Calculated properties

We ran PET-OMat-S (machine-learned potential) on V4PbC2As in P-6m2, No. 187 and found that its formation enthalpy is -0.4 eV/atom. When OsPt6Ni in P4/mmm is calculated with GGA-PBEsol, the formation enthalpy is 0.0 eV/atom. We ran MACE-MPA-0+D3(BJ) (machine-learned potential) on AuSbS2 in Pnma, No. 62 and found that its formation enthalpy is -0.1 eV/atom. We ran DFT-LDA on TiW2Re4 in I4mm, No. 107 (remark: doubtful: it includes the strain energy of another functional's geometry) and found that its formation enthalpy is 0.0 eV/atom. When Pd2Au2Sn in P3m1 is calculated with OFR2 (remark: doubtful: it includes the strain energy of another functional's geometry), the formation enthalpy is -0.2 eV/atom. We ran MACE-MPA-0 (machine-learned potential) on Sc4PtCdAlGa in R3m, No. 160 and found that its formation enthalpy is -0.6 eV/atom. We ran SCAN on GaVO4 in C2/m (remark: doubtful: it includes the strain energy of another functional's geometry) and found that its formation enthalpy is -2.3 eV/atom. In experiments on HfRh (Pm-3m), the formation enthalpy is -192 kJ/mol, or -0.996 eV per atom (give or take 0.023). When HfRh in Pmma, No. 51 is calculated with GGA-PBEsol, the formation enthalpy is -0.8 eV/atom. We ran vdW-DF-cx on V2S3Se in P3m1 (remark: doubtful: it includes the strain energy of another functional's geometry) and found that its formation enthalpy is -1.0 eV/atom. We ran BEEF-vdW on Y2CN2O2 in P63/mmc and found that its formation enthalpy is -2.3 eV/atom. We ran rVV10 on C18H10Cl2Sb2O4 in P21/c and found that its formation enthalpy is -0.2 eV/atom. When SnCdGe2As4 in P1, No. 1 is calculated with r2SCAN meta-GGA, the formation enthalpy is 0.0 eV/atom. We ran r2SCAN meta-GGA on CsSnI2Br in Pmmm, No. 47 (initially P21/m) and found that its formation enthalpy is -1.2 eV/atom. When K3NbSe2Te2 in Fmm2, No. 42 is calculated with optB88-vdW (remark: doubtful: it includes the strain energy of another functional's geometry), the formation enthalpy is -1.0 eV/atom. We ran PET-OMat-S (machine-learned potential) on K2PbCl4 in C2/m and found that its formation enthalpy is -1.8 eV/atom. As measured, HfSiO4 (hafnon (zircon structure), I41/amd) has a formation enthalpy of -2050.6 kJ/mol (298 K, drop solution calorimetry). When hafnium silicate in Cmmm, No. 65 is calculated with MACE-MPA-0 (machine-learned potential), the formation enthalpy is -3.1 eV/atom.